rhombohedral AlFe<sub>2</sub>BiO<sub>6</sub> (No. 146) by DFT-PBE -> calculated widest gap near the Fermi level 0.578 eV, calculated gap between filled and empty levels 0.578 eV
beta-Si3N4 (P63/m), neutral N vacancy (site 1 of 2), 28-atom cell by DFT-PBE -> calculated widest gap near the Fermi level 0.982 eV, calculated gap between filled and empty levels 0.000 eV; vs observed: undoped Si3N4 (amorphous): band gap 5.0 eV (approximate value)
monoclinic ordered Sn<sub>0.75</sub>Ge<sub>0.25</sub>O<sub>2</sub> (No. 3), Ga at the Sn position (site 1 of 3), 1 in 6 by DFT-PBEsol -> calculated widest gap near the Fermi level 1.372 eV, calculated gap between filled and empty levels 0.000 eV
hexagonal ordered GaSe<sub>0.5</sub>S<sub>0.5</sub> (No. 187), neutral vacancy on the S sublattice, 32-atom cell by HSE06@PBE -> calculated widest gap near the Fermi level 0.780 eV, calculated gap between filled and empty levels 0.780 eV
tetragonal ordered W<sub>0.5</sub>Mo<sub>0.5</sub>O<sub>3</sub> (No. 99), under -1.5% of biaxial strain in the (001) plane by DFT-PBE (remark: doubtful: the k-points may have missed a band edge, or a crossing of bands) -> calculated widest gap near the Fermi level 0.449 eV
rhombohedral FeBiO<sub>3</sub> (No. 161), La at the Fe position, 1 in 6 by vdW-DF2 -> calculated widest gap near the Fermi level 1.133 eV, calculated gap between filled and empty levels 1.133 eV
cubic TlMgH<sub>3</sub> (No. 221) by DFT (LDA) -> calculated widest gap near the Fermi level 0.653 eV, calculated gap between filled and empty levels 0.653 eV
Sn<sub>2</sub>GeSSe<sub>5</sub>, Bi at the Sn position (next to 2 S and 4 Se) in a sheet, 1 in 6 by DFT-PBEsol -> calculated widest gap near the Fermi level 0.596 eV, calculated gap between filled and empty levels 0.000 eV
tetragonal GaPO<sub>4</sub> (No. 82), Ge at the P position, 1 in 5 by DFT-PBE -> calculated widest gap near the Fermi level 4.270 eV, calculated gap between filled and empty levels 0.000 eV; vs observed: undoped GaPO4 (P3121): band gap 7.1 eV
rhombohedral ordered Sc<sub>0.5</sub>Ga<sub>0.5</sub>N (No. 166) by DFT-PBEsol -> calculated widest gap near the Fermi level 1.419 eV, calculated gap between filled and empty levels 1.419 eV
rhombohedral RbO<sub>3</sub>Cl (No. 160) by DFT-PBE -> calculated widest gap near the Fermi level 5.351 eV, calculated gap between filled and empty levels 5.351 eV
cubic Ag<sub>2</sub>O (No. 224) by r2SCAN+D4 -> calculated widest gap near the Fermi level 0.260 eV, calculated gap between filled and empty levels 0.260 eV; vs observed: band gap 1.4 eV
orthorhombic FeMg<sub>3</sub>F<sub>8</sub> (No. 65), neutral vacancy on the F sublattice (site 3 of 3), 24-atom cell by PW91 -> calculated widest gap near the Fermi level 0.817 eV, calculated gap between filled and empty levels 0.028 eV
Sn<sub>2</sub>HfS<sub>5</sub>Se, free-standing 2D crystal by DFT-HSE06 -> calculated widest gap near the Fermi level 1.426 eV, calculated gap between filled and empty levels 1.426 eV
orthorhombic Al<sub>6</sub>P<sub>2</sub>AsSb<sub>3</sub> (No. 25) by DFT-r2SCAN -> calculated widest gap near the Fermi level 1.160 eV, calculated gap between filled and empty levels 1.160 eV
rhombohedral Al<sub>7</sub>PAs<sub>6</sub> (No. 160) by PBE0 -> calculated widest gap near the Fermi level 2.642 eV, calculated gap between filled and empty levels 2.642 eV